Simulation summary

Formula & Space group & System & Functional & Remark & Result & experiment \\
\hline
monoclinic ordered Ga0.25Al0.75P0.25As0.75 & Cm, #8 & -1% biaxial strain in the (010) plane & GGA-PBEsol & without LO-TO splitting & highest phonon wavenumber at q = 0 (without LO–TO splitting) 422 cm^-1 & - \\
beta-WP2 & - & -1% biaxial strain in the (100) plane & MACE-MPA-0 (machine-learned potential) & - & volume per atom 14 Å³/atom & unstrained WP2 (Cmc21): volume = 14.64 Å³/atom (diffraction) \\
tetragonal FePt2Cu & P4/mmm, #123 & - & r²SCAN & - & minimum optical phonon frequency ω_min at the Γ point (imaginary modes negative) 78.71 cm^-1 & - \\
hexagonal MnAu5 & P-62m, #189 & - & vdW-DF-cx & - & volume per atom 17 Å³/atom & - \\